At the PBE+D3(BJ) level, SbTaS<sub>2</sub>Se<sub>2</sub> (P-6m2) (-1% uniaxial strain along [11-20]) shows an atomic volume of 21.7 A^3/atom.
At the PET-MAD-S 1.6 (machine-learned potential) level, HfZrO4 (Cmmm) (+2% uniaxial strain along [100]) shows an atomic volume of 12.9 A^3/atom.
According to optB88-vdW, HfTi<sub>2</sub>SrO<sub>6</sub> (R32) has a mean density of states in a window of roughly ±0.2 eV centred on E<sub>F</sub> of 0.417 states/eV per atom, a spin polarization P close to the Fermi level of 48.01 % and a largest single-site spin moment (m<sub>max</sub>) of 0.651 μ_B.
According to PBEsol, Ga<sub>2</sub>CdGeN<sub>4</sub> (I-4) (+0.75% biaxial strain in the (001) plane) has an atomic volume of 12.3 A^3/atom.
According to WC, PdCoK<sub>2</sub>F<sub>6</sub> (P4/mmm) (remark: doubtful: a missing or small moment may come from starting with too little spin, or none) has a mean density of states in a window of roughly ±0.2 eV centred on E<sub>F</sub> of 0.715 states/eV per atom and a spin polarization P close to the Fermi level of -75.74 %.
According to r2SCAN, VNbTiSi<sub>6</sub> (P2) has an average distance from the Nb site to its 10 nearest neighbors of 2.664 Å.
At the PBEsol level, YAlO3 (Imma) (-1% biaxial strain in the (001) plane) shows an electron effective mass m* of 0.78 m₀.
According to PET-OMAD-S (machine-learned potential), Ti3HfCN3 (R3m) has a G<sub>H</sub> of 165.6 GPa, a polycrystalline Young's modulus (Hill) of 406.9 GPa, a single-crystal elastic constant C11 of 453.4 GPa, a single-crystal elastic constant C12 of 120.5 GPa, a single-crystal elastic constant C13 of 165.8 GPa and a single-crystal elastic constant C33 of 435.8 GPa.
According to LDA, Ge<sub>2</sub>ZrHfO<sub>6</sub> (P4/mmm) has a theoretical density of 6.407 g/cm3, a mean nearest-neighbour distance of 2.184 Å, a unit-cell parameter a of 4.045 Å, a cell parameter along the c axis of 8.093 Å and an average distance from the Hf site to its 6 nearest neighbors of 2.018 Å.
According to SevenNet-l3i5 (machine-learned potential), FeTiLa<sub>2</sub>O<sub>6</sub> (P4/mmm) has a lowest optical-branch frequency at the BZ center (negative for an imaginary mode) of -222.1 cm-1.
According to PBEsol, InSn (C2/m) has a unit-cell parameter a of 5.780 Å, a cell parameter along the b axis of 3.338 Å, a cell parameter along the c axis of 5.683 Å, a theoretical density of 7.518 g/cm3 and a mean nearest-neighbour distance of 3.295 Å.
According to PET-OMat-S (machine-learned potential), fluorite-type Sn<sub>2</sub>Pt (-0.8% biaxial strain in the (001) plane) has a strain energy of 0.670 meV atom⁻¹ and a half-trace of the in-plane stress tensor (compression negative) of -0.622 GPa.
At the GW (G₀W₀@PBEsol) level, GeBi<sub>2</sub>Sb<sub>2</sub>Te<sub>7</sub> (P3m1) (remark: doubtful: the step to a band edge, which was taken from another method's bands, may not hold here) shows a calculated minimum direct band gap of 0.395 eV.
According to PBE, elpasolite Cs2KInF6 (Fm-3m) (+1.5% shear strain between [110] and [001]) has an electron effective mass m* of 0.57 m₀.
At the r²SCAN+D3(BJ) level, MoW<sub>2</sub>NbSe<sub>8</sub> (Pmm2) (+1.5% biaxial strain in the (010) plane, other dimensions held) (remark: doubtful: the average over energy may be far from the value at the Fermi level itself, and can even change the other way) shows a mean density of states in a window of roughly ±0.4 eV centred on E<sub>F</sub> of 0.234 states/eV per atom.
According to r2SCAN, SnHgCO (R3m) (+5.4% shear strain between [1-100] and [0001]) has a calculated VBM–CBM gap of 0.00 eV.
At the PBEsol level, ilmenite SnCdO<sub>3</sub> (R-3) shows a lowest optical-branch frequency at the BZ center (negative for an imaginary mode) of 104.2 cm-1.
According to PBEsol, Al<sub>2</sub>InSc<sub>2</sub>N<sub>5</sub> (R-3m) has an E<sub>f</sub> of -1.28 eV per atom.
At the PBEsol level, AlGaNAs (Cm) (Cm order with 50% unlike pairs) shows an E<sub>f</sub> of -0.49 eV per atom.
At the optB86b-vdW level, ordered ScGa<sub>0.5</sub>Al<sub>0.5</sub> (Cmmm) (+0.8% biaxial strain in the (100) plane) shows a mean density of states in a window of roughly ±0.2 eV centred on E<sub>F</sub> of 0.625 states/eV per atom and an average Fermi velocity of 3.092 10⁵ m/s.
At the MEAM (force field) level, hexagonal close-packed Rh (+2.4% uniaxial strain along [11-20]) shows an atomic volume of 13.9 A^3/atom. In the lab, unstrained Rh (Fm-3m) shows a volume of 13.75 Å³/atom (diffraction).
At the PBE level, CdF2 (P42/mnm) (+1.2% biaxial strain in the (001) plane) shows a strain energy of 1.105 meV atom⁻¹ and a half-trace of the in-plane stress tensor (compression negative) of 0.967 GPa.
According to LDA (VWN), CuRu<sub>2</sub> (P4/mmm) (on the lattice of Al2Cu) has a mean density of states in a window of roughly ±0.2 eV centred on E<sub>F</sub> of 1.724 states/eV per atom, an average Fermi velocity of 3.331 10⁵ m/s and a largest single-site spin moment (m<sub>max</sub>) of 0.000 μ_B.
At the PBE level, AlMn<sub>2</sub>Sb (P2<sub>1</sub>) (+1.6% biaxial strain in the (100) plane) shows an atomic volume of 15.5 A^3/atom.